Calculated properties

- Li6S2HCl [C2]: PBE theoretical E$_{g}$ 3.3 eV
- Pd$_{2}$Si [P6$_{3}$/mmc, No. 194], at 4.5 GPa: SCAN theoretical E$_{g}$ 0.0 eV [expt.: Pd2Si (P-62m) at ambient pressure: band gap = 0 eV (a metal, no gap)]
- SrCaGe$_{2}$O$_{6}$ [P4/mmm, No. 123]: HSE03 theoretical E$_{g}$ 1.6 eV
- K2CO3 [P63/mmc], +3% uniaxial strain along [0001]: PBE theoretical E$_{g}$ 3.2 eV
- Al$_{8}$Mn$_{4}$La [I4/mmm, No. 139]: PBE theoretical E$_{g}$ 0.0 eV
- MgSnCdO$_{3}$ [Pmm2, No. 25]: HSE06 theoretical E$_{g}$ 1.3 eV
- In5GaAsP2Sb3 [Pm], +3.6% shear strain between [010] and [001]: HSE03 (remark: doubtful: the step to a band edge, which was taken from another method's bands, may not hold here) theoretical E$_{g}$ 0.0 eV
- NaI [Fm-3m], +2.4% biaxial strain in the (110) plane: GW (G0W0@LDA) theoretical E$_{g}$ 5.5 eV [expt.: unstrained NaI (Fm-3m): optical gap = 5.6 eV (lowest absorption peak)]
- SnZnN$_{2}$ [Pca2$_{1}$, No. 29]: PBEsol (remark: doubtful: the gap is so narrow that the bands may be crossed or inverted) theoretical E$_{g}$ 0.0 eV
- Zr$_{3}$Cl$_{4}$F$_{2}$, 2D form, -0.75% uniaxial strain in its plane, at right angles to a shortest lattice vector: HSE06@PBE theoretical E$_{g}$ 1.7 eV
- CsRbCu2Hf2N4 [I-42m], +1.5% biaxial strain in the (001) plane: PBE (remark: doubtful: the gap is so narrow that the bands may be crossed or inverted) theoretical E$_{g}$ 0.1 eV
- Al$_{2}$BiLaO$_{6}$ [P4$_{2}$/mcm, No. 132]: LDA theoretical E$_{g}$ 2.6 eV
- ZnMgO$_{2}$ [P3m1, No. 156]: HSE06@PBE theoretical E$_{g}$ 3.3 eV [expt.: Mg0.5Zn0.5O (alloy): band gap = 4.5 eV (film, metastable solid solution)]
- SnSSe [P21/m]: HSE06@PBE theoretical E$_{g}$ 1.4 eV [expt.: SnSSe (alloy, P-3m1): band gap = 1.59 eV (nanostructure, diffuse reflectance)]
- In$_{5}$P$_{3}$As$_{2}$ [I-4m2, No. 119], +1% uniaxial strain along [100], other dimensions held: PBE theoretical E$_{g}$ 0.0 eV [expt.: In5P3As2 (alloy, F-43m): band gap = 0.93 eV (film, 4 K, photoluminescence)]
- ZrGe$_{2}$O$_{6}$ [C222, No. 21]: HSEsol theoretical E$_{g}$ 5.6 eV
- GaScYN$_{3}$ [P3m1, No. 156], on the lattice of YScInN3: LDA theoretical E$_{g}$ 0.9 eV
- PbZrBa$_{2}$O$_{6}$ [I4/m, No. 87]: SCAN theoretical E$_{g}$ 2.6 eV
- Al$_{3}$NPAs [P3m1, No. 156], -0.75% uniaxial strain along [0001]: r²SCAN+D3(BJ) theoretical E$_{g}$ 0.0 eV
- NbBiRb$_{2}$O$_{6}$ [Fm-3m, No. 225]: r2SCAN (remark: doubtful) theoretical E$_{g}$ 0.5 eV
- TiNbCu4 [F-43m], +2% biaxial strain in the (001) plane: LDA theoretical E$_{g}$ 0.0 eV
- InAlGa2Se6 [#8]: B3LYP theoretical E$_{g}$ 1.4 eV
- cubic Cr$_{2}$NiO$_{4}$, -1.5% uniaxial strain along [001]: LDA theoretical E$_{g}$ 0.0 eV [expt.: unstrained Cr2NiO4 (spinel, Fd-3m): optical gap = 1.8 eV (ceramic, 298 K, direct-transition plot, UV-Vis absorption)]
- SrCuOS [Pm], -3% uniaxial strain along [100]: LDA theoretical E$_{g}$ 0.0 eV
- magnesite (MgCO$_{3}$) [R-3c, No. 167]: PBE0@PBE theoretical E$_{g}$ 7.9 eV
- Pb4SeSTe2 [No. 123], +4.5% shear deformation between [001] and [110]: r²SCAN0 theoretical E$_{g}$ 0.9 eV
- Al$_{3}$B$_{5}$N$_{8}$ [Pm, No. 6]: HSE06 theoretical E$_{g}$ 3.6 eV
- Sn4C3Ge [Amm2]: PBE theoretical E$_{g}$ 0.0 eV
- FeMnO$_{3}$ [R3c, No. 161]: PBEsol (remark: not the ground state) theoretical E$_{g}$ 0.0 eV
- cubic TiPbO$_{3}$: B3LYP theoretical E$_{g}$ 3.1 eV
- ScIn2GaO6 [R3]: RPBE theoretical E$_{g}$ 2.4 eV
- YSrNa$_{3}$Se$_{4}$ [P-43m, No. 215]: HSE06@PBE theoretical E$_{g}$ 3.2 eV